{"compound": "MgHfSb", "space_group": "P4/nmm", "method": "r2SCAN meta-GGA", "formation energy [eV/atom]": -0.52}
{"compound": "ilmenite AgSbO3", "space_group": "R-3", "method": "HSE06 hybrid DFT", "formation energy [eV/atom]": -1.01}
{"compound": "LiPd2As", "space_group": "Fm-3m", "method": "r2SCAN meta-GGA", "formation energy [eV/atom]": -0.50}
{"compound": "LiAlCl4 (lithium aluminium chloride)", "space_group": "Cmcm", "method": "r²SCAN+rVV10", "formation energy [eV/atom]": -1.95}
{"compound": "TmOBr", "space_group": "R-3m", "method": "vdW-DF-cx", "formation energy [eV/atom]": -3.06}
{"compound": "Lu4N2Se3", "space_group": "C2/m", "method": "r²SCAN+rVV10", "formation energy [eV/atom]": -2.08}
{"compound": "Mg2Rh4PdB2As", "space_group": "P4/mbm", "method": "r2SCAN meta-GGA", "formation energy [eV/atom]": -0.56}
{"compound": "LiInO2 (lithium indate)", "space_group": "R-3m", "method": "HSE06 hybrid DFT", "formation energy [eV/atom]": -1.75}
{"compound": "Li2ZnGe", "space_group": "P63/mmc", "method": "r2SCAN meta-GGA", "formation energy [eV/atom]": -0.39}
{"compound": "K2Ga2As2O7", "space_group": "Imm2", "method": "r²SCAN+rVV10", "formation energy [eV/atom]": -1.85}
{"compound": "LaFeBeB", "space_group": "Pc", "system": "spin-restricted", "method": "r²SCAN+rVV10", "formation energy [eV/atom]": 0.02}
{"compound": "Pd5AlI2", "space_group": "I4/mmm", "method": "r²SCAN+rVV10", "formation energy [eV/atom]": -0.43}
{"compound": "K2PtAt6", "space_group": "Fm-3m", "method": "r²SCAN+rVV10", "formation energy [eV/atom]": -0.69}
{"compound": "PaCoGa2", "space_group": "Cmcm", "method": "r2SCAN meta-GGA", "formation energy [eV/atom]": -0.39}
{"compound": "ZrTe3 (zirconium tritelluride)", "space_group": "P21/m", "method": "vdW-DF3-opt2", "formation energy [eV/atom]": -0.72}
{"compound": "TiNb2Mo", "space_group": "F-43m", "method": "r2SCAN meta-GGA", "formation energy [eV/atom]": 0.00}
{"compound": "Cu2MgSiTe4", "space_group": "P-42m", "method": "r²SCAN+rVV10", "formation energy [eV/atom]": -0.28}
{"compound": "Mg2SnGeP4", "space_group": "I-4", "method": "r2SCAN meta-GGA", "formation energy [eV/atom]": -0.40}
{"compound": "YIr4Cd", "space_group": "F-43m", "method": "r2SCAN meta-GGA", "formation energy [eV/atom]": -0.42}
{"compound": "K2MgBi6", "space_group": "P-3m1", "method": "r2SCAN meta-GGA", "formation energy [eV/atom]": -0.21}
{"compound": "Na3Pt7B2", "space_group": "R-3m", "method": "r2SCAN meta-GGA", "formation energy [eV/atom]": -0.45}
{"compound": "orthorhombic antiperovskite Ca3SiO", "space_group": "Pnma", "method": "HSE06 hybrid DFT", "formation energy [eV/atom]": -1.50}
{"compound": "CeTh2O6", "space_group": "I4/mmm", "method": "r²SCAN+rVV10", "formation energy [eV/atom]": -4.08}
{"compound": "SnTe", "space_group": "R-3m", "lab value": "SnTe (Fm-3m): formation enthalpy -60.67 kJ/mol (298 K, mass spectrometry of the vapour)", "method": "vdW-DF-cx", "formation energy [eV/atom]": -0.21}
{"compound": "CuScO2 (copper scandium oxide)", "space_group": "P2/c", "method": "r2SCAN meta-GGA", "formation energy [eV/atom]": -2.55}
{"compound": "BiAsO4", "space_group": "Cmcm", "lab value": "BiAsO4 (phase not stated): formation enthalpy -795.21 kJ/mol (298.15 K)", "method": "vdW-DF-cx", "formation energy [eV/atom]": -1.38}
{"compound": "Rb4UO5", "space_group": "I4/m", "method": "r2SCAN meta-GGA", "formation energy [eV/atom]": -2.40}
{"compound": "AcHS", "space_group": "P4/nmm", "method": "r2SCAN meta-GGA", "formation energy [eV/atom]": -1.81}
{"compound": "cubic tripotassium bismuthide", "space_group": "Fm-3m", "lab value": "K3Bi (Na3Bi type, P63/mmc): formation enthalpy -54.1 kcal/mol (298 K)", "method": "r2SCAN meta-GGA", "formation energy [eV/atom]": -0.50}
{"compound": "K2CuGaP2", "space_group": "Pmmn", "method": "r²SCAN+rVV10", "formation energy [eV/atom]": -0.50}
{"compound": "TlPb3Te3I", "space_group": "Pm-3m", "method": "r²SCAN+rVV10", "formation energy [eV/atom]": -0.38}
{"compound": "NaNbWO6", "space_group": "R3", "method": "r2SCAN meta-GGA", "formation energy [eV/atom]": -2.55}